When tetragonal BaCu2O2 (I4_1/amd, tetragonal) is calculated with DFT-PBEsol, the V/N is 16.3 A^3/atom. Measurements on it find a volume of 16.48 Å³/atom (diffraction). When trigonal MoSi3C4 (P3m1, trigonal) is calculated with PET-OMAD-S (machine-learned potential), the V/N is 10.9 A^3/atom. When Ni2GeO4 (Fd-3m) is calculated with rigid-ion Morse (force field), the V/N is 10.1 A^3/atom. When trigonal TaMoN2 (P-3m1, trigonal) is calculated with DFT-PBEsol, the V/N is 10.2 A^3/atom. When orthorhombic Zr2TiC3 (Immm, orthorhombic) is calculated with PET-OMat-S (machine-learned potential), the V/N is 12.2 A^3/atom. We ran DFT-PBEsol on Cd3HgTe4 (P-43m) and found that its V/N is 34.0 A^3/atom. We ran DFT (r2SCAN) on A15 V3Si (Pm-3n) and found that its V/N is 12.8 A^3/atom. As measured, V3Si (Pm-3n) has a volume of 13.15 Å³/atom (diffraction). When trigonal BaSrMnSnO6 (P3m1, trigonal) is calculated with SevenNet-l3i5 (machine-learned potential), the V/N is 15.4 A^3/atom.